Computed values

## WSSe, two-dimensional crystal
PBEsol results
calculated bandgap energy: 1.83 eV

## CaZn2Sb2 (P-3m1), at 6 GPa
SCAN results
calculated bandgap energy: 0.00 eV
observed: CaZn2Sb2 (P-3m1) at ambient pressure: band gap 0.26 eV (polycrystal, thermal gap from the Seebeck maximum)

## zinc-blende CdTe
HSE06 results
calculated bandgap energy: 1.38 eV
observed: band gap 1.44 eV

## HfTi2VSe8 (P2)
PBE results
calculated bandgap energy: 0.00 eV

## ScGe2SbSe5 (P3m1)
LDA results
calculated bandgap energy: 0.44 eV

## CdGeSb2Te5 (P3m1), biaxially strained by -2.25% in the (0001) plane, cell otherwise fixed
LDA results
calculated bandgap energy: 0.00 eV

## SnPtS3Se (P3m1)
PBE+D3(BJ) results
calculated bandgap energy: 0.57 eV

## Cs2MnSe2 (Ibam)
r²SCANh results
calculated bandgap energy: 2.78 eV

## Mn2PCl (P-6m2), on the lattice of Mn2AsCl
HSE06 results
calculated bandgap energy: 1.97 eV

## Hf2ZrV2O10 (R3m)
PBE results
calculated bandgap energy: 0.00 eV

## ordered Hf0.5Zr0.5O2 (Cmmm), biaxially strained by -3% in the (001) plane, cell otherwise fixed
PBEsol results
calculated bandgap energy: 3.87 eV

## Ga3As2Sb (P2/m), on the lattice of In3As2Sb
PBEsol results
calculated bandgap energy: 0.00 eV

## rock-salt NaBr (Fm-3m)
PBE0 results
calculated bandgap energy: 6.03 eV
observed: band gap 7.5 eV (NaCl structure, approximate value)

## AlBN2 (C2/m)
LAK results
calculated bandgap energy: 3.77 eV

## CuCoPtNi (Pmmm), +0.75% (100) biaxial strain
PBEsol results
calculated bandgap energy: 0.00 eV

## quartz-type BPO4, +1% (0001) biaxial strain
HSE06@PBE results
calculated bandgap energy: 9.16 eV

## Ba2ZrPbO6 (P4/mmm), +1% (110) biaxial strain
HSE06@PBE results
remark: doubtful: the step to a band edge, which was taken from another method's bands, may not hold here
calculated bandgap energy: 2.57 eV

## BiMnO3 (R3)
optB86b-vdW results
remark: not the ground state
calculated bandgap energy: 0.31 eV
observed: BiMnO3 (monoclinic distorted perovskite, C2/c): band gap 0.9 eV (powder, soft X-ray emission and absorption)

## Sr2HfPbO6 (Fm-3m), at 1.5 GPa
PBE0@PBE results
calculated bandgap energy: 5.13 eV

## SrCdAsI (Pmm2)
PBEsol0 results
calculated bandgap energy: 2.16 eV

## Ti2VCN2 (C2), ordered variant in Imm2
PBEsol results
calculated bandgap energy: 0.00 eV

## Sc2GaN3 (P-3m1)
GW (G₀W₀@PBE) results
calculated bandgap energy: 1.81 eV

## Mg3P2 (P-3m1), -1% biaxial strain in the (0001) plane
GW (G₀W₀@LDA) results
calculated bandgap energy: 1.98 eV
observed: unstrained Mg3P2 (Ia-3): band gap 1.6 eV (approximate value)

## TaNb2VO10 (P-4), -2.4% biaxial strain in the (001) plane
PBE results
calculated bandgap energy: 2.32 eV